DFT results

crystal, symmetry, system, method, remark, result, measured
LaCuSeTe, "R-3m, no. 166", -, GAM, -, computed VBM–CBM gap 0.76 eV, -
ZrNi2In, P63/mmc, -, DFT (LDA), -, volume per atom 15.2 A^3/atom, -
LiAlSe2, "P-4m2, no. 115", -, rVV10, without LO-TO splitting, highest Γ-point phonon frequency 429 cm-1, -
Ga2SbSe, R-3m, -, DFT (r2SCAN), without LO-TO splitting, highest Γ-point phonon frequency 155 cm-1, -
Ti3Pb, Cmcm, -, PBEsol+DMFT, -, highest long-lived on-site d-electron moment in the paramagnetic (PM) phase 0.306 Bohr magnetons; largest instantaneous d-shell magnetic moment 1.706 Bohr magnetons; quasiparticle mass enhancement 1.344, -
Mg2SnSe4, "I-42m, no. 121", -, DFT (r2SCAN), -, frequency of the lowest Γ-point optical mode (negative values denote imaginary frequencies) 69.71 cm-1; mean electronic dielectric constant ε∞ 5.069; static refractive index n(0) averaged over directions 2.251; double refraction (ne − no) 0.060, -
NaGeAs, "P6_3mc, no. 186", -, v2-sregTM, -, hole conductivity effective mass (directional harmonic mean) 0.359 m0, -
wurtzite GaN, P63mc, +1% biaxial strain in the (10-10) plane, GFN1-xTB (tight binding), -, volume per atom 13.1 A^3/atom, unstrained GaN (P63mc): volume 11.52 Å³/atom (diffraction)